Simulation summary

Within DFT (LDA), AlBP₂ [Amm2] (remark: doubtful: it includes the strain energy of another functional's geometry) is found to have an E_f of 0.2 eV per atom.
Within DFT (PBEsol), FH₇Mg₄ [Amm2] (ε_[010] = -0.5%, uniaxial) is found to have a strain-induced change in total energy of 0.119 meV atom⁻¹ and a uniaxial stress (+ tensile, − compressive) of -0.504 GPa.
yuanjiangite (AuSn) ((11-20) biaxial strain, ε = -3%) was studied in DFT (PBEsol) (remark: doubtful), where its ⟨vF⟩ equals 10.82 10⁵ m/s.
Ba₂N [R-3m] was studied in rSCAN, where its electronic density of states near the Fermi level (within about 0.2 eV) equals 0.550 states/eV per atom and its ⟨vF⟩ equals 3.009 10⁵ m/s.
FeO₆Pb₂Ta [Fm-3m] (ε_[111] = +2%, uniaxial) was studied in SevenNet-l3i5 (machine-learned potential) (remark: not the ground state), where its strain-induced change in total energy equals 3.231 meV atom⁻¹ and its uniaxial stress (+ tensile, − compressive) equals 3.924 GPa.
Within PET-MAD-S 1.6 (machine-learned potential), ordered In₀.₇₅Ga₀.₂₅Se [I422] ((110) biaxial strain, ε = -1.2%) is found to have a volume of 27 Å³/atom.
GaNaSSe [P3m1] was studied in PBE+D3(BJ), where its electronic density of states near the Fermi level (within about 0.2 eV) equals 0.582 states/eV per atom.
Within r2SCAN+rVV10, ordered Cd₀.₅Hg₀.₅Se [P-4m2] (remark: doubtful: the gap is so narrow that the bands may be crossed or inverted) is found to have a calculated direct gap Eg,dir of 0.117 eV.
AsGa₄In₂P₅ [Cm] (uniaxially strained by -3.6% along [100], zero transverse strain) was studied in HSE06@PBE, where its calculated direct gap Eg,dir equals 1.612 eV.
ordered Mg₀.₂Cd₀.₈O [R3m] was studied in DFT (PBE), where its E_f equals -1.3 eV per atom.
Within hybrid DFT (HSE06), N₃O₄Sc₃Si₂ [I-4m2] is found to have a calculated direct gap Eg,dir of 3.508 eV.
Within DFT (PBEsol), AlGa₅N₆ [Cm] ((010) biaxial strain, ε = +0.8%) is found to have a hole effective mass (harmonic mean over directions) of 0.400 m₀, a strain-induced change in total energy of 1.775 meV atom⁻¹ and a half-trace of the in-plane stress tensor (compression negative) of 3.261 GPa.
GeN₂Zn [R3m] was studied in revPBE, where its volume equals 12 Å³/atom. In the lab, GeN2Zn (Pna21) shows a volume of 11.40 Å³/atom (diffraction).
CuInO₆Sn₂ [R3] was studied in AM05 (remark: doubtful: it includes the strain energy of another functional's geometry), where its E_f equals -1.3 eV per atom.
hcp Re [P63/mmc] (+3% biaxial strain in the (11-20) plane, other dimensions held) was studied in EAM (force field), where its lowest optical-branch frequency at the BZ center (negative for an imaginary mode) equals 121.4 cm⁻¹.
Within PBE+D3(BJ), IIn₂P [P3m1] ((0001) biaxial strain, ε = +0.8%) is found to have an electronic density of states near the Fermi level (within about 0.4 eV) of 0.211 states/eV per atom, a strain-induced change in total energy of 0.806 meV atom⁻¹ and a half-trace of the in-plane stress tensor (compression negative) of 0.578 GPa.